First-principles data

| Crystal | Symmetry | Case | Functional | Remark | Result | measured |
|---|---|---|---|---|---|---|
| In₄AuNi₆Pd | Pmm2 | - | SevenNet-0 (machine-learned potential) | - | formation energy per atom -0.08 eV per atom | - |
| spinel CdGa2O4 | Fd-3m | +1% biaxial strain in the (001) plane | HSE06@PBE | - | theoretical bandgap 3.23 eV | unstrained CdGa2O4 (Fd-3m): band gap = 3.5 eV (powder, diffuse reflectance) |
| Nb₃Ta₂C₂N₃ | Amm2 | +1% isotropic strain within the (001) plane | DFT-r2SCAN | - | density of electronic states g(E) within roughly 0.2 eV on either side of the Fermi level 0.488 states/eV per atom; strain energy per atom 4.685 meV per atom; mean in-plane stress (negative in compression) 6.926 GPa | - |
| cubic TiSrO₃ | - | +3% isotropic strain within the (001) plane | DFT-PBEsol | without LO-TO splitting | highest-frequency Γ mode without LO–TO splitting 534 cm-1 | unstrained TiSrO3 (cubic perovskite, Pm-3m): highest zone-centre phonon = 546.1 cm⁻¹ (single crystal, 300 K, FTIR reflectivity) |
| CuPt-ordered AlGaAs₂ | R3m | +1.5% uniaxial strain parallel to [0001] | DFT-PBEsol | - | hole conductivity effective mass (directional harmonic mean) 0.130 m0; strain energy per atom 1.976 meV per atom; uniaxial stress σ (positive in tension) 1.864 GPa | - |
| BaSnPb2O6 | P4/mmm | - | MACE-MPA-0 (machine-learned potential) | - | formation energy per atom -1.33 eV per atom | - |
| Sc₂InLaO₆ | R3 | lattice fixed to that of LaYSc₂O₆ | DFT-HSE06 | - | theoretical bandgap 4.57 eV | - |
| In3GaS4 | - | sheet, +1% biaxial strain in its plane | DFT-PBEsol | doubtful | shortest Ga–X distance (X in the first shell) 2.360 Å | - |
| ZrGeO₄ | P4/nbm | - | SevenNet-0 (machine-learned potential) | - | volume 10.7 Å^3/atom | ZrGeO4 (I41/a): volume = 10.41 Å³/atom (diffraction) |
| Ge₉C | Cm | - | DFT (LDA) | - | density of electronic states g(E) within roughly 0.2 eV on either side of the Fermi level 0.069 states/eV per atom | - |
| TlAgI₂ | I4/mcm | - | DFT-PBEsol | - | cell length a 8.206 Å; cell parameter along the c axis 7.574 Å; density 7.372 g cm⁻³; average nearest-neighbor distance 3.009 Å; shortest I–X distance (X in the first shell) 2.826 Å; longest I–X distance (X = first-shell neighbor) 2.826 Å | a = 8.34, c = 7.66 Å (diffraction) |
| ZrHf₂SiO₈ | Amm2 | - | PET-OMat-S (machine-learned potential) | - | volume 11.2 Å^3/atom | - |
| wurtzite CuCl | P6₃mc | +0.5% isotropic strain within the (0001) plane | PW91 | without LO-TO splitting | highest-frequency Γ mode without LO–TO splitting 242 cm-1 | unstrained CuCl (F-43m): highest zone-centre phonon = 173 cm⁻¹ (single crystal, 80 K, Raman) |
| gamma-TiH | P4₂/mmc | +2.4% isotropic strain within the (001) plane | TPSS | - | density of electronic states g(E) within roughly 0.2 eV on either side of the Fermi level 0.575 states/eV per atom; avg. Fermi velocity v_F 2.623 10⁵ m/s | - |
| 6H-ZnS | - | -1.5% uniaxial strain parallel to [0001] | DFT-PBE | - | strain energy per atom 1.633 meV per atom; uniaxial stress σ (positive in tension) -1.727 GPa | - |
| VPb₂O₄ | P4₂/mbc | - | DFT-r2SCAN | - | magnetization M 0.14 μB per atom | - |
| Sn₂CuAu | R3 | +1% isotropic strain within the (0001) plane | DFT-r2SCAN | - | cell length a 7.475 Å; cell parameter along the c axis 15.74 Å; density 9.772 g cm⁻³; average nearest-neighbor distance 2.650 Å; shortest Cu–X distance (X in the first shell) 2.487 Å; longest Cu–X distance (X = first-shell neighbor) 2.908 Å | - |
| GeBi₂S₂Te₂ | I-4m2 | 6 GPa | DFT-r2SCAN | - | volume 27.1 Å^3/atom | - |
| Al2PAs | P3m1 | +1% biaxial strain in the (0001) plane | DFT-PBE | - | strain component in the direction normal to (0001) -0.452 % | - |
| SrCd4La | F-43m | - | PET-MAD-S 1.6 (machine-learned potential) | - | volume 26.3 Å^3/atom | - |
| Zn₂STe | P3m1 | ordered, space group P3m1, 38% unlike pairs | PET-MAD-S 1.6 (machine-learned potential) | - | formation energy per atom -0.73 eV per atom | - |
| HfZr₂N₃ | Immm | lattice fixed to that of Zr₂TiN₃ | DFT-PBEsol | - | average nearest-neighbor distance 2.213 Å; average Hf-site bond length (6 nearest neighbors) 2.206 Å | - |
| Cd₃BN₃ | P4/mmm | - | SevenNet-0 (machine-learned potential) | - | C44 22.66 GPa | - |
| 2H-AlP | - | - | rSCAN | - | volume 20.5 Å^3/atom | - |
| SnZnS₂ | P-6m2 | - | MACE-MPA-0 (machine-learned potential) | doubtful: it includes the strain energy of another functional's geometry | formation energy per atom -0.44 eV per atom | - |
| Ge₃S₂Te | P-3m1 | - | DFT-PBE | - | polycrystalline shear modulus in the Voigt-Reuss-Hill approximation 43.81 GPa; Young's modulus (Voigt–Reuss–Hill average) 104.8 GPa; C11 112.4 GPa; C12 26.37 GPa; C13 36.05 GPa | - |
| Ga₅PAs₄ | R3m | +1.5% isotropic strain within the (0001) plane | GFN1-xTB (tight binding) | - | strain energy per atom 3.887 meV per atom; mean in-plane stress (negative in compression) 1.731 GPa | - |
| NbTiCrN₃ | P3m1 | -1% isotropic strain within the (11-20) plane | PET-OMat-S (machine-learned potential) | - | strain energy per atom 2.721 meV per atom; mean in-plane stress (negative in compression) -4.577 GPa | - |
| Mo2S3Se | R3m | - | GFN1-xTB (tight binding) | doubtful: it relaxed to a cell whose proportions differ from the given one's by over 8% | theoretical direct band gap 0.954 eV | - |
| ZrPtSe4 | - | sheet | DFT-PBEsol | - | ionization energy 5.00 eV | - |
| MoNiSr₂O₆ | Fm-3m | - | PBE+U | - | largest on-site spin moment 1.716 μB | MoNiSr2O6 (I4/m): ordered moment = 1.88 μB (for Ni, at 20 K, by neutron diffraction, on a powder) |
| Ni₆Pt₃Fe₂Mn | Pmm2 | - | MACE-MPA-0 (machine-learned potential) | - | bulk elastic modulus 206 GPa | - |